Calculated properties

Within r²SCAN, orthorhombic Sc₃RhGaAl₂Ge₂ [Amm2] is found to have an unscreened plasma frequency of 2.7 eV, a r.m.s. band velocity at the Fermi level of 0.41 ×10⁶ m/s, a N(EF) for both spins of 0.29 per eV per atom, an Eliashberg coupling constant λ of 0.29, a transport EPC parameter of 0.31 and a phonon energy ħω where cumulative λtr(ω) reaches λtr/2 of 23 meV.

Within r²SCAN, cubic Nb₃Mo₅ [Im3̄m] is found to have an unscreened plasma frequency of 7.8 eV, a r.m.s. band velocity at the Fermi level of 0.87 ×10⁶ m/s, an Allen–Dynes logarithmically averaged phonon energy of 22 meV, a coupling-weighted RMS phonon energy of 24 meV, an electron-phonon coupling constant λ times mean square phonon energy of 150 meV² and a phonon energy at 50% of the integrated e-ph coupling strength λ of 24 meV.

Within r²SCAN, heazlewoodite (nickel subsulfide) is found to have an unscreened plasma frequency of 3.2 eV, a r.m.s. band velocity at the Fermi level of 0.35 ×10⁶ m/s, a N(EF) for both spins of 0.41 per eV per atom, an Eliashberg coupling constant λ of 0.17, a transport EPC parameter of 0.17 and a phonon energy ħω where cumulative λtr(ω) reaches λtr/2 of 26 meV.

Within r²SCAN, hexagonal NaPt₃B [P6/mmm] is found to have an unscreened plasma frequency of 5.4 eV, a r.m.s. band velocity at the Fermi level of 0.78 ×10⁶ m/s, an Allen–Dynes logarithmically averaged phonon energy of 13 meV, a coupling-weighted RMS phonon energy of 26 meV, an electron-phonon coupling constant λ times mean square phonon energy of 140 meV² and a phonon energy at 50% of the integrated e-ph coupling strength λ of 11 meV.

Within r²SCAN, rhombohedral CaNiCu₂ [R3̄m] is found to have an unscreened plasma frequency of 4.0 eV, a r.m.s. band velocity at the Fermi level of 0.48 ×10⁶ m/s, an Allen–Dynes logarithmically averaged phonon energy of 14 meV, a coupling-weighted RMS phonon energy of 17 meV, an electron-phonon coupling constant λ times mean square phonon energy of 58 meV² and a phonon energy at 50% of the integrated e-ph coupling strength λ of 14 meV.

B2 nickel monosilicide [Pm3̄m] was studied in r²SCAN, where its unscreened plasma frequency equals 5.9 eV, its r.m.s. band velocity at the Fermi level equals 0.83 ×10⁶ m/s, its N(EF) for both spins equals 0.21 per eV per atom, its Eliashberg coupling constant λ equals 0.48, its transport EPC parameter equals 0.61 and its phonon energy ħω where cumulative λtr(ω) reaches λtr/2 equals 12 meV. Experiment gives NiSi (Pnma) a plasma energy of 3.8 eV (Drude fit to optical constants).

Tb2Pd2In [P4/mbm] was studied in r²SCAN, where its Drude plasma frequency in the a direction equals 3.4 eV and its c-axis plasma frequency equals 4.4 eV.

C36 NbZn₂ was studied in r²SCAN, where its Drude plasma frequency in the a direction equals 2.5 eV and its c-axis plasma frequency equals 2.5 eV.

Within r²SCAN, hexagonal Sc₂AsTe [P6₃/mmc] is found to have an unscreened plasma frequency of 3.3 eV, a r.m.s. band velocity at the Fermi level of 0.42 ×10⁶ m/s, an Allen–Dynes logarithmically averaged phonon energy of 21 meV, a coupling-weighted RMS phonon energy of 23 meV, an electron-phonon coupling constant λ times mean square phonon energy of 110 meV² and a phonon energy at 50% of the integrated e-ph coupling strength λ of 24 meV.

hexagonal SrPtSb [P6̄m2] was studied in r²SCAN, where its unscreened plasma frequency equals 4.8 eV, its r.m.s. band velocity at the Fermi level equals 0.72 ×10⁶ m/s, its N(EF) for both spins equals 0.46 per eV per atom, its Eliashberg coupling constant λ equals 0.52, its transport EPC parameter equals 0.50 and its phonon energy ħω where cumulative λtr(ω) reaches λtr/2 equals 7.3 meV.

tetragonal SrHg₂In₂ [I4/mmm] was studied in r²SCAN, where its Drude plasma frequency in the a direction equals 6.1 eV and its c-axis plasma frequency equals 5.2 eV.

Within r²SCAN, rhombohedral SrCu₂Ga [R3̄m] is found to have an unscreened plasma frequency of 5.8 eV, a r.m.s. band velocity at the Fermi level of 0.75 ×10⁶ m/s, a N(EF) for both spins of 0.48 per eV per atom, an Eliashberg coupling constant λ of 0.45, a transport EPC parameter of 0.47 and a phonon energy ħω where cumulative λtr(ω) reaches λtr/2 of 9.1 meV.

Within r²SCAN, hexagonal LaRu₃B₂ [P6/mmm] is found to have an unscreened plasma frequency of 4.5 eV, a r.m.s. band velocity at the Fermi level of 0.42 ×10⁶ m/s, an Allen–Dynes logarithmically averaged phonon energy of 14 meV, a coupling-weighted RMS phonon energy of 24 meV, an electron-phonon coupling constant λ times mean square phonon energy of 410 meV² and a phonon energy at 50% of the integrated e-ph coupling strength λ of 15 meV.

Within GGA-PBEsol, orthorhombic MnFeB₂ [Amm2] is found to have a majority-spin plasma energy of 2.6 eV, a majority-spin density of states at the Fermi level of 0.16 per eV per atom, an e–ph coupling parameter λ_maj of majority-spin electrons of 0.24, a λtr (majority spin) of 0.25, an ωp for minority-spin electrons of 3.4 eV and a N(EF) for minority spin of 0.38 per eV per atom.

Chevrel-phase Mo₃S₄ was studied in r²SCAN, where its unscreened plasma frequency equals 1.7 eV, its r.m.s. band velocity at the Fermi level equals 0.18 ×10⁶ m/s, its Allen–Dynes logarithmically averaged phonon energy equals 15 meV, its coupling-weighted RMS phonon energy equals 20 meV, its electron-phonon coupling constant λ times mean square phonon energy equals 560 meV² and its phonon energy at 50% of the integrated e-ph coupling strength λ equals 15 meV.

hexagonal Ca₂Zn₆Ge₃ [P6̄2m] was studied in r²SCAN, where its Drude plasma frequency in the a direction equals 2.1 eV and its c-axis plasma frequency equals 4.4 eV.